Computed values

- GaKI4 (space group P2_1/c): HSE06 calculated least direct gap 3.64 eV, calculated band gap with spin-orbit coupling 3.32 eV, calculated least direct gap with spin-orbit coupling 3.42 eV
- TcBa2Li2O6 (space group R-3m): HSE06 calculated least direct gap 1.46 eV
- La2BiO5 (space group C2): HSE06 calculated least direct gap 2.49 eV, calculated band gap with spin-orbit coupling 2.02 eV, calculated least direct gap with spin-orbit coupling 2.45 eV
- In4MnCaO8 (space group R3m): HSE06 calculated least direct gap 0.60 eV
- C15H18N2 (space group P-1): HSE06 calculated least direct gap 4.02 eV, calculated band gap with spin-orbit coupling 3.97 eV
- Na3Pu3TeS8 (space group R-3m): HSE06 calculated least direct gap 2.23 eV
- GdNaCs2At6 (space group Fm-3m): HSE06 calculated least direct gap 3.46 eV, calculated band gap with spin-orbit coupling 2.82 eV
- C11H10N4O (space group Aea2): HSE06 calculated least direct gap 4.17 eV, calculated band gap with spin-orbit coupling 4.14 eV
- CaNiFeO(PO4)2 (space group Pnma): HSE06 calculated least direct gap 1.81 eV
- ScNiBaSe3 (space group P-1): HSE06 calculated least direct gap 1.21 eV
- LiVO2 (space group C2/m): HSE06 calculated least direct gap 3.01 eV
- BeRb2SiSe4 (space group Fddd): HSE06 calculated least direct gap 3.46 eV, calculated band gap with spin-orbit coupling 3.28 eV
- NaKRbAs (space group P-3m1): r2SCAN+rVV10 calculated least direct gap 0.56 eV
- ordered K0.5Li0.5SbCl4 (space group P-1): r2SCAN+rVV10 calculated least direct gap 3.51 eV, calculated band gap with spin-orbit coupling 3.29 eV
- NaC3H2O3N3·H2O (space group P-1): HSE06 calculated least direct gap 6.17 eV, calculated band gap with spin-orbit coupling 6.17 eV [lab value: optical gap 5.06 eV (powder, UV/Vis absorption edge)]
- rhombohedral cobalt hexafluorozirconate (space group R-3): GW (G0W0 from r2SCAN) calculated least direct gap 6.24 eV, calculated band gap with spin-orbit coupling 6.18 eV, quasiparticle weight at valence top 0.74, quasiparticle weight at conduction bottom 0.74
- Zn(IO3)2·2H2O (space group P-1): HSE06 calculated least direct gap 5.13 eV, calculated band gap with spin-orbit coupling 4.73 eV, calculated least direct gap with spin-orbit coupling 5.09 eV
- RbPuGe2Br8 (space group P-1): r2SCAN+rVV10 calculated least direct gap 1.05 eV, calculated band gap with spin-orbit coupling 0.91 eV
- ScNb3P6O24 (space group R3): HSE06 calculated least direct gap 4.59 eV, calculated band gap with spin-orbit coupling 4.56 eV
- MgCr2Te4 (space group Fd-3m): HSE06 calculated least direct gap 1.32 eV, calculated band gap with spin-orbit coupling 0.32 eV
- Na2UGeSe4 (space group P2/m): HSE06 calculated least direct gap 1.82 eV
- praseodymium oxybromide (PrOBr) (space group P4/nmm): HSE06 (remark: 4f levels left out) calculated least direct gap 5.70 eV
- FeNa2KO3 (space group Pnma): r2SCAN+U calculated least direct gap 3.24 eV
- AgYLa2S5 (space group Cmc2_1): HSE06 calculated least direct gap 1.10 eV, calculated band gap with spin-orbit coupling 1.00 eV
- Cs3Ag2CdF9 (space group P-3m1): HSE06 calculated least direct gap 0.41 eV
- MoBr2Cl3 (space group P-1): r2SCAN+U+rVV10 calculated least direct gap 0.54 eV
- cesium tetraiodoferrate(III) (CsFeI4) (space group P2_1/c): r2SCAN+U+rVV10 calculated least direct gap 1.47 eV, calculated band gap with spin-orbit coupling 1.34 eV
- ZnBaGeSe4 (space group Ama2): r2SCAN+rVV10 calculated least direct gap 1.93 eV [lab value: band gap 2.46 eV (powder)]
- Rb4OIBr (space group Cmcm): HSE06 calculated least direct gap 1.87 eV, calculated band gap with spin-orbit coupling 1.87 eV, calculated least direct gap with spin-orbit coupling 1.87 eV
- K5OI2Br (space group Immm): HSE06 calculated least direct gap 2.63 eV, calculated band gap with spin-orbit coupling 2.63 eV, calculated least direct gap with spin-orbit coupling 2.63 eV
- Lu2SiAt2 (space group R-3m): r2SCAN+rVV10 calculated least direct gap 0.78 eV, calculated band gap with spin-orbit coupling 0.00 eV
- titanium oxyfluoride (TiOF2) (space group P4/mmm): HSE06 calculated least direct gap 3.84 eV, calculated band gap with spin-orbit coupling 3.83 eV [lab value: TiOF2 (cubic, Pm-3m): band gap 2.97 eV (powder, UV-Vis diffuse reflectance)]